Computed values

* In2GaAl3P6 (P-4m2), -3% biaxial strain in the (110) plane, other dimensions held: DFT-PBEsol calculated minimum direct band gap 1.374 eV
* Ga5AlP2As4 (R3), at 6 GPa: GFN1-xTB (tight binding) average volume per atom 21 A^3/atom
* Ge6SeTe5 (Cm): DFT (LDA) transverse elastic wave velocity in the polycrystal 2.290 km/s, Debye characteristic temperature from elastic data 256.4 K
* tetragonal GaGe (gallium germanide) (I-4m2, No. 119): DFT-PBE DOS within ~0.2 eV of E<sub>F</sub> 0.446 states/eV per atom
* cubic potassium hexachloroniobate(V) (KNbCl<sub>6</sub>) (F-43m, No. 216), biaxially strained by +2.4% in the (001) plane: DFT (LDA) average volume per atom 27 A^3/atom
* orthorhombic NbMoPt<sub>2</sub> intermetallic (Pmm2, No. 25): PBEsol+SOC calculated band-gap energy 0.0 eV
* rhombohedral CdHgSe<sub>2</sub> (cadmium mercury selenide) (R3m, No. 160): DFT-PBEsol average volume per atom 29 A^3/atom
* NiPt (R-3m): DFT (LDA) DOS within ~0.2 eV of E<sub>F</sub> 1.645 states/eV per atom, avg. Fermi velocity v<sub>F</sub> 3.099 10⁵ m/s, spin polarization ratio near the Fermi energy -62.90 %, largest atomic spin magnetic moment 0.770 μB; vs lab value: Ni0.5Pt0.5 (alloy, Fm-3m): ordered moment 0.28 μB (for Ni, magnetic diffuse neutron scattering)
* wolframite-type ScNbO4 (P2/c): DFT-PBEsol average volume per atom 12 A^3/atom
* Fe2CoPt3Ni2 (Pmmm): EAM (force field) bulk elastic modulus 193 GPa
* CoTe (P63/mmc), -1.5% biaxial strain in the (0001) plane: MACE-MPA-0 (machine-learned potential) (remark: without LO-TO splitting) maximum zone-center phonon frequency (no LO-TO splitting) 232 1/cm
* hexagonal Ni<sub>2</sub>AsSb (P-6m2, No. 187): MACE-MPA-0 (machine-learned potential) lowest zone-centre optic mode frequency (negative when imaginary) 116.7 1/cm
* FeCoB2 (P21/m): DFT-PBEsol net magnetic moment μ 0.2 Bohr magnetons per atom
* orthorhombic TiSnO<sub>4</sub> (titanium tin oxide) (Pnc2, No. 30), [010] axis strained uniaxially by -1.6%: PET-MAD-S 1.6 (machine-learned potential) average volume per atom 11 A^3/atom
* cubic HfSn<sub>3</sub>Se<sub>8</sub> (hafnium tin selenide) (Pm-3m, No. 221), pressure: 8 GPa: DFT-PBE DOS within ~0.4 eV of E<sub>F</sub> 0.656 states/eV per atom
* monoclinic ScYN<sub>2</sub> (scandium yttrium nitride) (C2/m, No. 12): DFT-PBEsol ρ<sub>calc</sub> 5.266 g/cm³, mean nearest-neighbor separation 2.263 Å, lattice constant a 10.95 Å, unit-cell edge length b 3.311 Å, c lattice constant 9.322 Å, angle β between the conventional lattice vectors a and c 115.0 degrees
* orthorhombic BaPbZr<sub>2</sub>O<sub>6</sub> (barium lead zirconium oxide) (Cmmm, No. 65): GW (G0W0 from PBE) calculated band-gap energy 4.0 eV
* AgIn (P3m1): PW91 calculated band-gap energy 0.0 eV
* alpha-elemental iron: DFT-r2SCAN Debye characteristic temperature from elastic data 424.9 K; vs lab value: Debye temperature 460 K (α, calorimetric, specific heat)
* hexagonal Ge<sub>3</sub>Si<sub>3</sub>N<sub>8</sub> (P-6, No. 174), biaxially strained by -0.75% in the (0001) plane: AM05 m<sub>e</sub>* 0.38 m₀
* trigonal Rb<sub>2</sub>PtSi<sub>2</sub> (rubidium platinum silicide) (P-3m1, No. 164): WC E<sub>f</sub> 0.0 eV atom⁻¹
* tetragonal La<sub>2</sub>GaAlO<sub>6</sub> (lanthanum gallium aluminum oxide) (P4/mcc, No. 124): DFT-PBEsol hole effective mass (harmonic mean over directions) 1.138 m₀, relative energy vs. I4/m ordering 2.266 meV per atom
* WS3 (Pm-3m): DFT (LDA) DOS within ~0.2 eV of E<sub>F</sub> 0.655 states/eV per atom, avg. Fermi velocity v<sub>F</sub> 5.227 10⁵ m/s
* Ga2NP (P-3m1), on the lattice of Al2NP: DFT-r2SCAN DOS within ~0.2 eV of E<sub>F</sub> 0.280 states/eV per atom, avg. Fermi velocity v<sub>F</sub> 10.48 10⁵ m/s